LDA gives a (11$\bar{2}$0) slab of PtSTe (P3m1, No. 156) (d$_{slab}$ = 5.8 Å) (remark: doubtful: it includes the strain energy of another functional's geometry) a surface formation energy of 1.07 J/m².

Experimentally, bulk LiInSe2 (orthorhombic, Pna21) has a band gap of 2.86 eV (direct). PBE gives a (010) slab of beta-NaFeO2-type lithium indium diselenide (d$_{slab}$ = 8.6 Å) a theoretical smallest direct gap of 1.853 eV.

In experiments on bulk ZrTiO4 (alloy, Pbcn), the band gap is 3.65 eV (diffuse reflectance at room temperature). HSEsol predicts that a (001) slab of zirconium titanate (P2/c, No. 13) (d$_{slab}$ = 5.2 Å) has a theoretical smallest direct gap of 4.665 eV.

PBE predicts that the (11-20) surface of AuCu (P-6m2) (4.3 Å film) has a mean nearest-neighbor separation of 2.572 Å, a slab thickness d between the centres of the outermost atoms of 2.912 Å and a closest atom–atom distance of 2.418 Å.

PBEsol predicts that a (11$\bar{2}$0) slab of RbLuOS (R3m, No. 160) (d$_{slab}$ = 3.7 Å) has an IP of 4.57 eV.

PBE+D3(BJ) gives v$_{In}^{0}$ in spinel magnesium indium oxide (28-atom supercell, referenced to the pure elements) (remark: doubtful: it includes the strain energy of another functional's geometry) a defect formation enthalpy ΔH$_{f}$ of 8.35 eV.

r2SCAN predicts that As$_{N}$ in cubic gallium nitride (on 1 of 27 sublattice sites) has an a of 4.542 Å, an average distance from the dopant site to its 4 nearest neighbors of 2.236 Å and an atomic volume change ΔΩ/Ω$_{0}$ of 2.965 %.

LDA predicts that Zr$_{Y}$ (site 2 of 2) in Y$_{2}$Sc$_{5}$InN$_{8}$ (Cmmm, No. 65) (25% Zr doping) has a theoretical largest E$_{g}$ near the Fermi energy of 0.414 eV and a theoretical HOMO-LUMO gap of 0.000 eV.

RPBE predicts that the (001) surface of AlGaP2 (Pmmn) (14.4 Å film) has a D(E) averaged from about 0.2 eV below to about 0.2 eV above E$_{F}$ of 0.366 states/eV per atom.

PBE gives a (100) slab of GaBP$_{2}$ (P$\bar{4}$m2, No. 115) (d$_{slab}$ = 5.3 Å) an E$_{vac}$ − E$_{F}$ of 5.23 eV.

PBE+D3(BJ) gives a sheet of ZrSnS$_{4}$ (P2/m, No. 10) (4 monolayers) a mean nearest-neighbor separation of 2.554 Å, a geometric thickness (center to center of the outermost atoms) of 20.25 Å and a mean layer spacing of 5.766 Å.

PBE gives a (311) slab of sodium telluride (Fm$\bar{3}$m, No. 225) (d$_{slab}$ = 8.7 Å) (remark: doubtful: it includes the strain energy of another functional's geometry) a surface formation energy of 0.45 J/m².

PBEsol gives Sn$_{As}$ in lithium iron arsenide (P4/nmm, No. 129) (on 1 of 8 sublattice sites) (remark: doubtful) an a of 3.730 Å, a c-axis lattice parameter of 6.288 Å, an average distance from the dopant site to its 4 nearest neighbors of 2.554 Å and an atomic volume change ΔΩ/Ω$_{0}$ of 2.391 %.

PBE+D3(BJ) gives Sb substituting for Sn (next to 6 Se) in TiSn3S4Se4 (P3m1) (1 in 9) a substitutional energy of 0.73 eV.

As measured, bulk Nb2O5 (phase not stated) has a band gap of 3.4 eV (approximate). PW91 predicts that a (010) slab of niobium pentoxide (Pmmn, No. 59) (d$_{slab}$ = 6.4 Å) has a theoretical electronic band gap of 1.64 eV.

MACE-MPA-0 (machine-learned potential) predicts that Sn$_{Ti}$ in Sr$_{2}$TiTaO$_{6}$ (P4/mmm, No. 123) (on 1 of 4 sublattice sites) has a substitutional energy of 5.22 eV.

PW91 gives Zr$_{Ta}^{0}$ (site 3 of 3) in Zr$_{2}$Ta$_{5}$C$_{7}$ (C2/m, No. 12) (28-atom supercell, referenced to the pure elements) (remark: doubtful: it includes the strain energy of another functional's geometry) a defect formation enthalpy ΔH$_{f}$ of -0.41 eV.

PBEsol predicts that a (100) slab of rutile germanium dioxide (P4$_{2}$/mnm, No. 136) (d$_{slab}$ = 11.1 Å) has a surface formation energy of 1.05 J/m².

PET-OMat-S+D3(BJ) (machine-learned potential) predicts that Zn$_{3}$CdCl$_{8}$ (R$\bar{3}$m, No. 166) (remark: without LO-TO splitting) has a highest Γ-point phonon frequency of 258 cm⁻¹.

r2SCAN+rVV10 gives a sheet of nickel bromide (R$\bar{3}$m, No. 166) (1L) a total magnetic moment per atom of 0.67 μ_B/atom.

PBEsol predicts that Ga$_{4}$TeS$_{3}$Se$_{2}$ (P1, No. 1) has a formation enthalpy of -0.55 eV per atom.

PBE+D3(BJ) predicts that a sheet of MoSSe (Cm, No. 8) (2 monolayers) has an energy of cleavage of 0.55 J/m².

SCAN gives Zn substituting for In in Ti2InN (P63/mmc) (25% Zn) a D(E) averaged from about 0.4 eV below to about 0.4 eV above E$_{F}$ of 0.456 states/eV per atom.

PBE gives a (001) slab of zinc metastannate (C2/m, No. 12) (d$_{slab}$ = 17.6 Å) an IP of 7.60 eV.

PBEsol gives Ru$_{4}$Rh$_{2}$CoNiAl$_{8}$ (Cmmm, No. 65) a D(E) averaged from about 0.4 eV below to about 0.4 eV above E$_{F}$ of 0.436 states/eV per atom and a mixing energy relative to Ru$_{2}$RhNiAl$_{4}$ and Ru$_{2}$RhCoAl$_{4}$ in the Cmmm structure of 0.471 meV per atom.

PBE predicts that a sheet of WTaSe$_{4}$ (remark: doubtful) has a D(E) averaged from about 0.4 eV below to about 0.4 eV above E$_{F}$ of 0.484 states/eV per atom.

PBEsol predicts that the (100) surface of CaBGeP (P4/nmm) (6.0 Å film) has a theoretical electronic band gap of 0.00 eV.

PET-MAD-S 1.6 (machine-learned potential) gives Ga$_{4}$AsN$_{3}$ (P$\bar{4}$3m, No. 215) a transverse acoustic velocity v$_{T}$ in polycrystalline form of 3.680 km/s and a θ$_{D}$ from elastic constants of 506.7 K.

HSE06 predicts that Al7InN8 (P3m1) has a theoretical electronic band gap of 4.52 eV.

r2SCAN+D3(BJ) gives a sheet of In$_{3}$GaSe$_{4}$ (Pm, No. 6) (2 monolayers) (remark: doubtful) a CBM depth below vacuum of 4.50 eV.

Measurements on SrTe (Fm-3m) find a refractive index of 2.408 (at 589 nm). PBEsol gives rocksalt strontium telluride an average high-frequency dielectric constant of 6.208, a long-wavelength refractive index n$_{∞}$ averaged over polarisation directions of 2.492 and a birefringence (n$_{e}$ − n$_{o}$) of 0.000.

PBE gives NbW$_{2}$Si$_{6}$ (C2/m, No. 12) a V/N of 14.0 A^3/atom.